Simulation summary

At the PET-OMAD-S (machine-learned potential) level, TiNb4 in C2/m shows an atomic volume of 17 Å³/atom.
According to r2SCAN, CuAgHgSiSe2Te2 in C2 has an atomic volume of 27 Å³/atom.
According to HSE06, Ca2TiO4 in P4122 has an atomic volume of 14 Å³/atom.
At the PBEsol level, CaInVF6 in P312 shows an atomic volume of 17 Å³/atom.
According to r2SCAN, TaNbSe5 in C2/m has an atomic volume of 28 Å³/atom.
At the PET-OMat-S (machine-learned potential) level, CdHgZn2Te4 in Cm shows an atomic volume of 33 Å³/atom.
According to r2SCAN, Co3PtCu in R3m (at 10 GPa) has an atomic volume of 12 Å³/atom.
Measurements on C10H5F5Fe (P21/m) at ambient pressure find a volume of 10.81 Å³/atom (100 K, diffraction). At the SevenNet-l3i5+D3(BJ) (machine-learned potential) level, C10H5F5Fe in P2_1/m (at 3 GPa) (remark: doubtful: it relaxed to a cell whose proportions differ from the given one's by over 8%) shows an atomic volume of 9 Å³/atom.
According to HSE06, ZrSnO4 in Pmmm has an atomic volume of 12 Å³/atom.
At the PBEsol level, Ba2IrRhNb2F2 in P-4m2 shows an atomic volume of 24 Å³/atom.
According to PBEsol, CoInCu4 in Pm has an atomic volume of 13 Å³/atom.
According to rev-vdW-DF2, HfZr2S2Te4 in Cm (-2.4% biaxial strain in the (001) plane) has an atomic volume of 27 Å³/atom.
According to SevenNet-l3i5 (machine-learned potential), NaCdF3 in R3c (+2% uniaxial strain along [11-20]) has an atomic volume of 15 Å³/atom.
At the BLYP level, ScTiMn4 in F-43m (spins parallel) (remark: doubtful) shows an atomic volume of 14 Å³/atom.
At the SOGGA level, HfZr3Ti3Mg in P3m1 shows an atomic volume of 20 Å³/atom.
At the r2SCAN level, PtPd2Cu9 in I4/mmm (I4/mmm order with 67% unlike pairs) shows an atomic volume of 12 Å³/atom.
According to PBEsol, CrRu in Pm-3m has an atomic volume of 13 Å³/atom.
According to r2SCAN, BaSr2Hg4 in Immm has an atomic volume of 33 Å³/atom.
According to PBEsol, KNaPuCl6 in Cm (+1% biaxial strain in the (001) plane) has an atomic volume of 29 Å³/atom.
According to CHGNet 0.3.0 (machine-learned potential), SrCaFeSnO6 in F-43m has an atomic volume of 13 Å³/atom.
According to PBEsol, TaNb5Co4Ni2 in Imm2 has an atomic volume of 14 Å³/atom.
At the MACE-MPA-0 (machine-learned potential) level, VFeRhPt in Pmmm (at 3 GPa) shows an atomic volume of 13 Å³/atom.
According to HSE06+D3, C2Cl4N3P in Cmcm has an atomic volume of 21 Å³/atom.
According to PBEsol, Ba4Pt in Pm-3m has an atomic volume of 48 Å³/atom.
At the HISS level, Ti4MnPd3 in P4/mmm shows an atomic volume of 15 Å³/atom.
According to r²SCAN+SOC, Y5Cu4Al in P4/mmm has an atomic volume of 21 Å³/atom.
According to PBEsol, CdPb4S5 in I4/mmm (-2% uniaxial strain along [100]) has an atomic volume of 25 Å³/atom.
According to SevenNet-l3i5 (machine-learned potential), PtRhNiAl3 in P4mm (+2.4% uniaxial strain along [110]) has an atomic volume of 14 Å³/atom.
When LuCrO4 (I41/amd) is measured, the volume is 12.76 Å³/atom (diffraction). According to r2SCAN, LuCrO4 in I41/amd (spins alternating (001) planes) has an atomic volume of 13 Å³/atom.
At the PET-OMAD-S (machine-learned potential) level, HfZr5GaSb2 in Amm2 (-1% biaxial strain in the (001) plane) shows an atomic volume of 21 Å³/atom.
According to MACE-MPA-0 (machine-learned potential), LaCeCu2Si2 in P-6m2 has an atomic volume of 21 Å³/atom.
According to PET-OMAD-S (machine-learned potential), Y2Mn2Ga2B in C2/m (-0.5% biaxial strain in the (100) plane) has an atomic volume of 16 Å³/atom.